formula; symmetry; case; measured; theory; mean atomic volume [A^3/atom]
BaAs2Bi; C2/m, no. 12; -; -; HISS; 31.4
TaPd2; Immm, no. 71; -; volume = 15.36 Å³/atom (diffraction); TM; 15.4
SnGe3Se3Te; Pm, no. 6; -; -; r2SCAN+rVV10; 26.0
Cd3Hg2Se2Te3; R3m, no. 160; -; -; DFT-PBEsol; 31.8
wurtzite magnesium telluride; -; -; volume = 32.42 Å³/atom (diffraction); DFT (LDA); 32.9
WRh; Pmma, no. 51; -; -; HISS; 14.3
KCdTlCl6; P312, no. 149; -; -; DFT-PBEsol; 29.9
NaCd2AlS4; I-42m; -; -; DFT (r2SCAN); 24.0
TiSi2C3; I-4m2, no. 119; -; -; DFT (LDA); 11.0
LiO; P-62m; +1% uniaxial strain along [1-100]; unstrained LiO (P63/mmc): volume = 8.37 Å³/atom (diffraction); DFT-PBEsol; 8.1
Ac2O3 (actinium sesquioxide); P-3m1, no. 164; at 8 GPa; Ac2O3 (P-3m1) at ambient pressure: volume = 18.16 Å³/atom (diffraction); PBEsol+SOC; 16.6
Ga4BP4Sb; R3m, no. 160; -; -; DFT (LDA); 19.4
YCuOTe; P4/nmm, no. 129; -; -; DFT (r2SCAN); 18.6
HfTiGe4; Amm2; -; -; PET-OMat-S (machine-learned potential); 17.3
SrCaSb; I4/mmm; at 6 GPa; -; DFT (r2SCAN); 30.3
In3As2S; P-3m1; -; -; DFT (LDA); 21.6